Formula  Symmetry  System  Method  Remark  Atomic volume [A^3/atom]  experiment
hexagonal HfN  P6₃/mmc, #194  -  r2SCAN+rVV10  -  11.5  HfN (Fm-3m): volume 11.53 Å³/atom (diffraction)
orthorhombic Y₄SnPTe₂  Imma, #74  -  HSE03  -  27.9  -
tetragonal BaMg₂LaMn  P4/mmm, #123  -  DFT (PBEsol)  doubtful  28.5  -
cubic TaRuCu₄  F-43m, #216  -  HSE06 hybrid DFT  -  12.7  -
LuNbSe4  C2/c  -  r2SCAN meta-GGA  -  24.2  -
monoclinic ordered Sr₂CaSn₀.₅Ge₀.₅Te₄  C2/m, #12  -  r2SCAN meta-GGA  -  34.6  -
monoclinic MoSSe  Cm, #8  -  GFN1-xTB (tight binding)  doubtful: it relaxed to a cell whose proportions differ from the given one's by over 8%  18.8  -
tetragonal Ca₂ScPd₄Ge₃  P-4m2, #115  -  DFT (PBEsol)  -  18.9  -
Ti5Al2C3  R-3m  +1% uniaxial strain along [11-20]  PET-OMAD-S (machine-learned potential)  -  13.0  -
orthorhombic ordered LaP₀.₈As₀.₂  Immm, #71  -  DFT (PBEsol)  -  27.0  -
B2 PdAl  Pm-3m, #221  -0.5% [111] uniaxial strain  r2SCAN meta-GGA  -  14.2  -
C20H10N2  P-1  at 4.5 GPa  rVV10  doubtful: the cell isn't fully relaxed  8.4  C20H10N2 (P-1) at ambient pressure: volume 10.24 Å³/atom (100 K, diffraction)
orthorhombic CrIr₂Co  Pmmn, #59  -  PET-OMat-S (machine-learned potential)  -  12.7  -
cubic Rb₂NaZnF₆  Fm-3m, #225  -  HSE06 hybrid DFT  -  15.5  -
rhombohedral Co₃Ni  R-3m, #166  (0001) plane strained biaxially by -1.5%  MACE-MPA-0 (machine-learned potential)  -  10.7  -
monoclinic C₂₈H₁₈N₂O₂  P2₁/c, #14  at 6 GPa  r2SCAN+D3(BJ)  -  7.5  C28H18N2O2 (P21/c) at ambient pressure: volume 9.75 Å³/atom (296 K, diffraction)